Benchmark for C3H4Cl2CuN2S (P21/c)

### Volume
| source | value | notes |
|---|---|---|
| r2SCAN+rVV10 | 12.49 Å³/atom | calculated |
| measured | 13.10 Å³/atom | 293 K, diffraction |